DFT results

* aurous sulfide (Pn-3m, no. 224): DFT-PBEsol G_H 3.54 GPa, Young's modulus (Voigt–Reuss–Hill average) 10.46 GPa, elastic constant C11 85.83 GPa, elastic constant C12 80.19 GPa, elastic constant C44 4.11 GPa
* InAl2N3 (P3m1, no. 156): DFT-PBEsol mean atomic volume 12.1 Å³ per atom
* NbMo5Pt2 (P-4m2, no. 115): LDA+SOC (remark: doubtful: it includes the strain energy of another functional's geometry) enthalpy of formation -0.16 eV/atom
* aluminium hydride (R-3c, no. 167), P = 15 GPa: LDA (VWN) hole conductivity effective mass (directional harmonic mean) 0.630 mₑ
* half-Heusler lithium zinc nitride: DFT (LDA) mean atomic volume 9.2 Å³ per atom [measured: volume 9.67 Å³/atom (diffraction)]
* antifluorite potassium selenide, P = 1 GPa: DFT-PBEsol mean atomic volume 34.6 Å³ per atom [measured: K2Se (Fm-3m) at ambient pressure: volume 37.69 Å³/atom (diffraction)]
* MgAgAs-type LuNiSb: PET-OMat-S (machine-learned potential) (remark: without LO-TO splitting) highest Γ-point phonon frequency 187 cm^-1
* calcium disilicide (Fm-3m, no. 225): vdW-DF-C09 mean atomic volume 23.7 Å³ per atom [measured: CaSi2 (P-3m1): volume 22.25 Å³/atom (diffraction)]